First-principles data

| compound | space group | case | expt. | method | volume [Å³/atom] |
|---|---|---|---|---|---|
| K<sub>2</sub>GaCoO<sub>4</sub> | No. 6 | - | - | DFT-r2SCAN | 17 |
| In<sub>4</sub>N<sub>3</sub>As | No. 25 | - | - | GFN1-xTB (tight binding) | 19 |
| BaFe<sub>2</sub>PAs | No. 107 | uniaxially strained by -0.75% along [100] | - | DFT-PBEsol | 18 |
| Ti<sub>2</sub>ZnSn | No. 119 | - | - | optPBE-vdW | 18 |
| VTaO<sub>5</sub> | No. 15 | - | VTaO5 (Pnma): volume 16.19 Å³/atom (diffraction) | HISS | 15 |
| cubic BaF<sub>2</sub> | No. 225 | input structure in space group C2/m | volume 19.86 Å³/atom (diffraction) | DFT-r2SCAN | 20 |
| PbAu<sub>2</sub>ZnGa | No. 156 | - | - | DFT-PBEsol | 21 |
| HfZn<sub>2</sub> | No. 191 | - | HfZn2 (Fd-3m): volume 16.34 Å³/atom (diffraction) | TM | 16 |
| Mg<sub>2</sub>LaTaO<sub>6</sub> | No. 148 | - | - | AM05 | 13 |
| Pb<sub>5</sub>S<sub>2</sub>Se<sub>3</sub> | No. 71 | - | - | DFT-HSE06 | 28 |
| BaRh<sub>2</sub>GaAs | No. 107 | ε<sub>biax</sub> = +0.5% in the (100) plane | - | DFT-r2SCAN | 21 |
| Mg<sub>3</sub>ZnSe<sub>4</sub> | No. 121 | - | - | MS-B86bl | 26 |